DFT results

## WMoSSe3 (space group P21/m)
PET-MAD-S 1.6+D3(BJ) (machine-learned potential) results
atomic volume: 20.1 Å3/atom

## orthorhombic In<sub>2</sub>GaPBi<sub>2</sub> (space group F222, orthorhombic)
DFT-PBEsol results
atomic volume: 31.3 Å3/atom

## IrPd2AgO6 (space group R3)
optB86b-vdW results
atomic volume: 11.8 Å3/atom

## orthorhombic Ag<sub>2</sub>In<sub>2</sub>GaSn<sub>3</sub> (space group C222, orthorhombic)
r2SCAN+SOC results
atomic volume: 23.3 Å3/atom

## cubic ZrRuNiIn (space group F-43m, cubic)
MACE-MPA-0 (machine-learned potential) results
atomic volume: 16.6 Å3/atom

## tetragonal Au<sub>2</sub>Cu (space group I4/mmm, tetragonal)
SevenNet-0 (machine-learned potential) results
atomic volume: 16.1 Å3/atom

## hexagonal Y<sub>2</sub>HfZrZn<sub>12</sub> (space group P-6m2, hexagonal)
DFT-r2SCAN results
atomic volume: 16.9 Å3/atom

## rhombohedral Tl<sub>2</sub>ZrBr<sub>6</sub> (space group R-3, rhombohedral)
r2SCAN+rVV10 results
atomic volume: 31.8 Å3/atom

## tetragonal Mg<sub>2</sub>Hg<sub>3</sub>Te<sub>4</sub>Se (space group I-4m2, tetragonal)
DFT-PBEsol results
atomic volume: 32.5 Å3/atom

## orthorhombic CdSiSbAs (space group I2<sub>1</sub>2<sub>1</sub>2<sub>1</sub>, orthorhombic)
DFT-HSE06 results
atomic volume: 27.0 Å3/atom

## monoclinic Cd<sub>4</sub>ZnSTe<sub>4</sub> (space group C2, monoclinic)
PET-MAD-S 1.6 (machine-learned potential) results
atomic volume: 31.7 Å3/atom

## Cu2HgSnSeS3 (space group #8)
MACE-MPA-0 (machine-learned potential) results
atomic volume: 22.8 Å3/atom

## tetragonal La<sub>4</sub>AgPdNi<sub>6</sub>As<sub>8</sub> (space group I-42m, tetragonal)
DFT-r2SCAN results
atomic volume: 17.9 Å3/atom

## hexagonal Zr<sub>6</sub>RuInSi (space group P-6, hexagonal)
PET-MAD-S 1.6 (machine-learned potential) results
atomic volume: 21.1 Å3/atom

## monoclinic Ga<sub>6</sub>P<sub>5</sub>As (space group C2, monoclinic)
DFT-HSE06 results
atomic volume: 20.8 Å3/atom

## triclinic RbLiSnBr<sub>3</sub>Cl<sub>3</sub> (space group P1, triclinic)
DFT-r2SCAN results
atomic volume: 32.3 Å3/atom

## monoclinic Sr<sub>2</sub>CuF<sub>8</sub> (space group C2/m, monoclinic)
SevenNet-l3i5 (machine-learned potential) results
atomic volume: 15.7 Å3/atom

## β-NaFeO2-type MgSnN<sub>2</sub>
PET-OMAD-S (machine-learned potential) results
atomic volume: 13.9 Å3/atom

## Cd3ZnS2Se2 (space group Amm2)
DFT-PBEsol results
atomic volume: 21.2 Å3/atom

## tetragonal ordered SnTe<sub>0.5</sub>Se<sub>0.5</sub> (space group P4/mmm, tetragonal)
mBEEF results
atomic volume: 29.4 Å3/atom

## cubic Cr<sub>3</sub>Sn (space group Pm-3n, cubic)
DFT-HSE06 results
atomic volume: 13.2 Å3/atom

## cubic Y<sub>2</sub>ZnIn (space group Fm-3m, cubic)
MACE-MPA-0 (machine-learned potential) results
atomic volume: 25.0 Å3/atom

## orthorhombic V<sub>3</sub>GaC (space group Cmcm, orthorhombic)
SevenNet-l3i5 (machine-learned potential) results
atomic volume: 12.1 Å3/atom

## rhombohedral TlLaInCuCl<sub>6</sub> (space group R3, rhombohedral)
DFT-PBEsol results
atomic volume: 28.2 Å3/atom

## monoclinic CuIn<sub>2</sub>Se<sub>3</sub>Cl (space group Cm, monoclinic)
DFT-HSE06 results
atomic volume: 28.3 Å3/atom

## rhombohedral Sc<sub>2</sub>SiTe (space group R-3m, rhombohedral)
DFT-PBEsol results
atomic volume: 22.1 Å3/atom

## cubic Ti<sub>3</sub>Sn (space group Pm-3m, cubic)
MACE-MPA-0 (machine-learned potential) results
atomic volume: 18.0 Å3/atom

## cubic ZrS<sub>2</sub> (space group Fd-3m, cubic)
DFT-HSE06 results
atomic volume: 23.7 Å3/atom

## monoclinic Al<sub>6</sub>As<sub>5</sub>P (space group Cm, monoclinic)
DFT-PBEsol results
atomic volume: 22.5 Å3/atom

## Rh2Pt4In5Sn3 (space group Pm)
DFT-HSE06 results
atomic volume: 20.7 Å3/atom

## La2O3 (space group Pnma)
DFT-HSE06 results
atomic volume: 15.8 Å3/atom
observed: La2O3 (Ia-3): volume 18.62 Å³/atom (diffraction)

## monoclinic Al<sub>3</sub>In<sub>5</sub>P<sub>2</sub>Sb<sub>6</sub> (space group Pm, monoclinic)
DFT-PBEsol results
atomic volume: 30.0 Å3/atom